We ran DFT-PBEsol on Mg<sub>2</sub>Sc<sub>3</sub>MnS<sub>8</sub> (R-3m) (under 1 GPa pressure) and found that its unit-cell parameter a is 7.398 Å, its c lattice constant is 17.95 Å, its volumetric mass density is 2.898 g/cm3, its avg. NN distance r<sub>NN</sub> is 2.441 Å, its shortest bond length from Sc to its first coordination sphere is 2.533 Å and its first-shell Sc bond distance (max.) is 2.553 Å.

When Ti<sub>3</sub>V<sub>2</sub>Hf<sub>3</sub> (Immm) (under 4 GPa pressure) is calculated with DFT-r2SCAN, the unit-cell parameter a is 3.295 Å, the unit-cell edge length b is 4.558 Å, the c lattice constant is 18.54 Å, the volumetric mass density is 9.312 g/cm3, the avg. NN distance r<sub>NN</sub> is 2.682 Å and the shortest bond length from Ti to its first coordination sphere is 2.592 Å.

When Nb2Ru (I4/mmm) is calculated with DFT-r2SCAN, the unit-cell parameter a is 3.200 Å, the c lattice constant is 9.682 Å, the volumetric mass density is 9.608 g/cm3 and the avg. NN distance r<sub>NN</sub> is 2.762 Å.

When Hf<sub>6</sub>Zn<sub>4</sub>InPb (I4/mmm) (+2% equibiaxial strain in (001)) is calculated with DFT-r2SCAN, the unit-cell parameter a is 4.447 Å, the c lattice constant is 23.68 Å, the volumetric mass density is 11.73 g/cm3, the avg. NN distance r<sub>NN</sub> is 2.894 Å, the shortest bond length from Pb to its first coordination sphere is 3.145 Å and the first-shell Pb bond distance (max.) is 3.222 Å.

We ran DFT-r2SCAN on TiTa2W8 (C2/m) and found that its unit-cell parameter a is 16.27 Å, its unit-cell edge length b is 3.175 Å, its c lattice constant is 7.155 Å, its volumetric mass density is 17.54 g/cm3, its avg. NN distance r<sub>NN</sub> is 2.733 Å and its conventional unit-cell parameter β is 105.5 °.

When a sheet of Sn2SSe is calculated with DFT-PBEsol, the unit-cell parameter a is 4.138 Å, the unit-cell edge length b is 4.224 Å, the avg. NN distance r<sub>NN</sub> is 2.626 Å, the separation of the outermost nuclei along the surface normal is 2.758 Å, the shortest bond length from S to its first coordination sphere is 2.564 Å and the first-shell S bond distance (max.) is 2.767 Å.

We ran DFT-PBEsol on Ba<sub>2</sub>IrPtO<sub>6</sub> (P-3m1) and found that its unit-cell parameter a is 5.583 Å, its c lattice constant is 5.537 Å, its volumetric mass density is 8.419 g/cm3 and its avg. NN distance r<sub>NN</sub> is 2.176 Å.

We ran DFT-HSE06 on LuAlB<sub>2</sub>O<sub>6</sub> (R-3) (+2.4% equibiaxial strain in (0001)) and found that its unit-cell parameter a is 4.789 Å, its c lattice constant is 14.80 Å, its volumetric mass density is 5.414 g/cm3, its avg. NN distance r<sub>NN</sub> is 1.531 Å, its shortest bond length from B to its first coordination sphere is 1.384 Å and its first-shell B bond distance (max.) is 1.384 Å.

When GdNiAl<sub>4</sub>Ge<sub>2</sub> (R-3m) is calculated with DFT-PBEsol, the unit-cell parameter a is 4.066 Å, the c lattice constant is 30.73 Å, the volumetric mass density is 5.311 g/cm3 and the avg. NN distance r<sub>NN</sub> is 2.509 Å. As measured, it has a = 4.095, c = 30.973 Å (polycrystal, Guinier powder X-ray diffraction).

When cyanogen (Pbca) (under 0.5 GPa pressure) is calculated with HSE06+D3, the unit-cell parameter a is 5.994 Å, the unit-cell edge length b is 7.026 Å, the c lattice constant is 6.215 Å, the volumetric mass density is 1.321 g/cm3, the avg. NN distance r<sub>NN</sub> is 1.153 Å and the shortest bond length from N to its first coordination sphere is 1.153 Å.

We ran DFT-r2SCAN on sphalerite-type cadmium telluride and found that its unit-cell parameter a is 6.558 Å, its volumetric mass density is 5.652 g/cm3 and its avg. NN distance r<sub>NN</sub> is 2.840 Å. In experiments on it, a = 6.477 Å (sphalerite, 298 K) and the density is 5.85 g/cm³ (300 K).

We ran DFT-r2SCAN on MnPt<sub>2</sub>Ni<sub>3</sub> (Pmmm) (under 4 GPa pressure) and found that its unit-cell parameter a is 2.691 Å, its unit-cell edge length b is 3.535 Å, its c lattice constant is 7.972 Å, its volumetric mass density is 13.61 g/cm3 and its avg. NN distance r<sub>NN</sub> is 2.581 Å.

When NbCu (P4/nmm) is calculated with DFT-r2SCAN, the unit-cell parameter a is 3.272 Å, the c lattice constant is 5.675 Å, the volumetric mass density is 8.555 g/cm3 and the avg. NN distance r<sub>NN</sub> is 2.642 Å.

We ran r2SCAN+D3(BJ) on 1T-titanium diselenide (P-3m1) (+1.5% [1-100] uniaxial strain) and found that its unit-cell parameter a is 3.575 Å, its c lattice constant is 6.001 Å, its volumetric mass density is 5.193 g/cm3, its avg. NN distance r<sub>NN</sub> is 2.547 Å, its shortest bond length from Se to its first coordination sphere is 2.547 Å and its first-shell Se bond distance (max.) is 2.560 Å. In experiments on unstrained TiSe2 (CdI2 type, P-3m1), a = 3.541, c = 5.986 Å. In experiments on unstrained TiSe2 (hexagonal, P-3m1), the density is 5.26 g/cm³.

We ran DFT-r2SCAN on Ni2AuIn (Fm-3m) and found that its unit-cell parameter a is 6.128 Å, its volumetric mass density is 12.39 g/cm3 and its avg. NN distance r<sub>NN</sub> is 2.654 Å.

When CaGeP2O8 (C2/c) is calculated with DFT-PBEsol, the unit-cell parameter a is 15.72 Å, the unit-cell edge length b is 5.091 Å, the c lattice constant is 7.787 Å, the volumetric mass density is 3.622 g/cm3, the avg. NN distance r<sub>NN</sub> is 1.637 Å and the conventional unit-cell parameter β is 117.0 °.